[DFT (r2SCAN)] AuCu₆Si (space group #187): closest Cu–Cu contact distance = 2.51 Å, NN Cu–Si separation = 2.58 Å, NN Cu–Au separation = 2.60 Å
[hybrid DFT (HSE06)] C26H26N2O3S (space group P1): theoretical band gap = 2.2 eV
[DFT (r2SCAN)] PdTiHf₂ (space group #123): imaginary part of the interband dielectric function at 3 eV = 9.9, imaginary part of the interband dielectric function at 5 eV = 10
[r2SCAN+U shifted to the HSE06 gap] SnMn₂O₄ (space group #55): theoretical optical absorption onset relative to E_g = 1.35 eV, photon energy at which the direct absorption coefficient reaches 10 μm⁻¹ = 4.86 eV, direct absorption coefficient at 589 nm = 0.015 per μm, limiting efficiency of a 0.5-micrometre-thick solar cell based on the direct absorption spectrum = 2.4 %
[DFT (r2SCAN)] In₇Pt₂La (space group #139): NN Pt–In separation = 2.74 Å, NN La–In separation = 3.30 Å
[DFT (r2SCAN)] Cu₄RuSc₅ (space group #123): absorptive part ε_2 of the interband dielectric function averaged from 800 to 2500 nm = 19
[r2SCAN+rVV10] Cs₈Br₄Cl₃ (space group #12): number of electrons outside the atoms per formula unit = 0.38
[DFT (r2SCAN)] RbCaPbF7 (space group Cmcm): m*_h,b = 8.0 m_e, hole effective mass along [100] = 17 m_e
[DFT (r2SCAN)] Y₅AsS₄ (space group #71): reflection dip wavelength λ_dip = 480 nm, reflectance at the dip = 8 %
[r2SCAN+rVV10] C₂₀H₁₇GeN (space group #2): germanium 4p occupation number per atom = 1.8, VBM-referenced center of mass of the occupied Ge 4p partial DOS = -2.59 eV, carbon 2p occupation number per atom = 2.9, VBM-referenced center of mass of the occupied C 2p partial DOS = -3.78 eV
[DFT (r2SCAN)] monoclinic Gd₂O₃: bulk-to-shear modulus ratio = 2.36, P-wave velocity V_P = 5.23 km/s, transverse elastic wave velocity v_t = 2.72 km/s, average sound velocity = 3.05 km/s, θ_Debye = 372 K, glass limit of κ_lat = 1.0 W/(m·K) [experiment: Debye temperature = 362 K (polycrystal, from elastic constants, sonic resonance)]
[DFT (r2SCAN)] Cu5ZnSb (space group P4/mmm): formation enthalpy = 0.0 eV per atom